DFT results

According to PBE+U, LiMnO2 (lithium manganese(III) oxide) [P2/c] (at 2 GPa) has a net magnetization of 0.00 Bohr magnetons per atom. According to GFN1-xTB (tight binding), ordered In0.5Ga0.5P [Cm] (+0.75% uniaxial strain along [100]) has an energy relative to the unstrained structure of 0.365 meV/atom and an axial stress under uniaxial loading (tensile positive) of 0.660 GPa. According to AM05, VFeC [P3m1] has a net magnetization of 0.26 Bohr magnetons per atom. According to PBE0@PBE, ordered Sn0.5Si0.5O2 [Cmmm] (+1% biaxial strain in the (001) plane) has a computed E_g^dir of 4.589 eV. At the RPBE level, Al3Ga3Ni2Pt2 [Pm] (+3% biaxial strain in the (001) plane, other dimensions held) shows an electronic density of states near the Fermi level (within about 0.2 eV) of 0.244 states/eV per atom, an energy relative to the unstrained structure of 24.84 meV/atom and a ⟨σ_∥⟩ (tension positive) of 7.712 GPa. At the DFT-PBEsol level, NbInC2 [P6_3mc] shows a formation energy per atom of 0.53 eV atom⁻¹. According to DFT-r2SCAN, NiLiP2O7 [C2] has a cell parameter a of 6.567 Å, a lattice parameter b of 7.896 Å, a lattice constant c of 4.441 Å, a density of 3.604 g/cm3, an average nearest-neighbor distance ⟨d_NN⟩ of 1.599 Å and a conventional-cell β of 106.5 °. According to HSEsol, CuLaSTe [P2_1/c] (-0.75% biaxial strain in the (010) plane) has a computed E_g of 1.01 eV. At the GW (G0W0 from PBE) level, AlInO3 [P6_3/mmc] (on the lattice of InGaO3) shows a computed E_g^dir of 3.412 eV. At the PET-OMAD-S (machine-learned potential) level, BiVO4 (bismuth vanadate) [Cmmm] shows a bulk elastic modulus of 158 GPa. In experiments on BiVO4 (C2/c), the bulk modulus is 150 GPa. According to DFT-PBE, ZrHfS3Se [P3m1] has a computed E_g of 0.40 eV. According to DFT-PBEsol, PbHgSTe [P3m1] has a formation energy per atom of -0.25 eV atom⁻¹. At the DFT-PBEsol level, AlIn2Cu3O6 [P-3m1] (+0.5% biaxial strain in the (10-10) plane) shows a computed E_g of 0.47 eV. At the DFT-PBEsol level, YCu4Al8 [I4/mmm] (-1.5% biaxial strain in the (001) plane) shows a strain perpendicular to the (001) plane of 0.927 %. At the PET-OMat-S (machine-learned potential) level, Hf2CrN3 [P-3m1] (+3% biaxial strain in the (0001) plane) shows an atomic volume of 11.0 Å^3/atom. At the DFT (LDA) level, GeGa4Te7 [P-3m1] shows an electronic density of states near the Fermi level (within about 0.4 eV) of 0.455 states/eV per atom. According to rev-vdW-DF2, ReSSe [P-3m1] has an electronic density of states near the Fermi level (within about 0.2 eV) of 0.656 states/eV per atom, an isotropic shear modulus μ (Hill approximation) of 24.36 GPa, a VRH Young's modulus of 62.33 GPa, an elastic stiffness constant C11 of 116.8 GPa, an elastic stiffness constant C12 of 10.85 GPa and an elastic stiffness constant C13 of 32.92 GPa. According to PET-OMat-S (machine-learned potential), beta-tin has a softest optical mode frequency at q = 0 (negative if unstable) of 59.62 1/cm. At the PBE+D3(BJ) level, ordered MoS1.5Te0.5 [Imm2] shows a distance from Te to its farthest first-shell neighbor of 2.695 Å. At the rev-vdW-DF2 level, ordered Sn0.25Ge0.75Te [Pm] shows an atomic volume of 29.1 Å^3/atom. According to DFT-PBE, Co2Pt4Ge3 [Amm2] (+0.5% biaxial strain in the (001) plane) has a distance from Ge to its farthest first-shell neighbor of 2.834 Å and a strain perpendicular to the (001) plane of -0.715 %. At the DFT-r2SCAN level, SrMg3 [P63/mmc] (+2.25% biaxial strain in the (0001) plane) shows a strain perpendicular to the (0001) plane of -1.186 %. At the MACE-MPA-0 (machine-learned potential) level, C40 titanium disilicide [P6_222] shows an isotropic shear modulus μ (Hill approximation) of 115.9 GPa, a VRH Young's modulus of 283.1 GPa, an elastic stiffness constant C11 of 290.3 GPa, an elastic stiffness constant C12 of 60.57 GPa, an elastic stiffness constant C13 of 106.1 GPa and an elastic stiffness constant C33 of 446.4 GPa. Measurements on TiSi2 (Fddd) find a shear modulus of 115 GPa and a Young's modulus of 255.6 GPa (ceramic, 293 K, hot pressed, grain size 20-30 um). At the DFT-PBEsol level, hexagonal sodium antimonide [P6_3/mmc] (-0.8% biaxial strain in the (0001) plane) shows an atomic volume of 28.5 Å^3/atom. Experimentally, unstrained Na3Sb (P63/mmc) has a volume of 29.48 Å³/atom (diffraction). At the DFT (LDA) level, LiPS2 [P-3m1] (remark: doubtful: it includes the strain energy of another functional's geometry) shows a formation energy per atom of -0.69 eV atom⁻¹. At the DFT-r2SCAN level, HfSi4C5 [P3m1] (remark: doubtful: it includes the strain energy of another functional's geometry) shows a formation energy per atom of -0.24 eV atom⁻¹. At the DFT-PBE level, TiZr2NbO8 [P-4m2] shows a density of 5.674 g/cm3, an average nearest-neighbor distance ⟨d_NN⟩ of 2.023 Å, a cell parameter a of 3.557 Å, a lattice constant c of 10.44 Å and a ⟨d⟩ from the Nb site to its 4 NNs of 2.007 Å. At the DFT-PBEsol level, SbNb2VO10 [Pm] (remark: doubtful: it includes the strain energy of another functional's geometry) shows a formation energy per atom of -2.16 eV atom⁻¹. According to DFT (LDA), Co2NiSi6 [Immm] has an electronic density of states near the Fermi level (within about 0.2 eV) of 0.207 states/eV per atom. At the DFT (LDA) level, a sheet of SnS2 (tin disulfide) shows a valence band maximum below the vacuum level of 6.83 eV. At the vdW-DF-cx level, ReWSe4 [P-6m2] shows a computed E_g of 0.00 eV. According to DFT (LDA), GeBiSb3Te7 [P3m1] (-1.2% biaxial strain in the (0001) plane) has a computed E_g of 0.25 eV.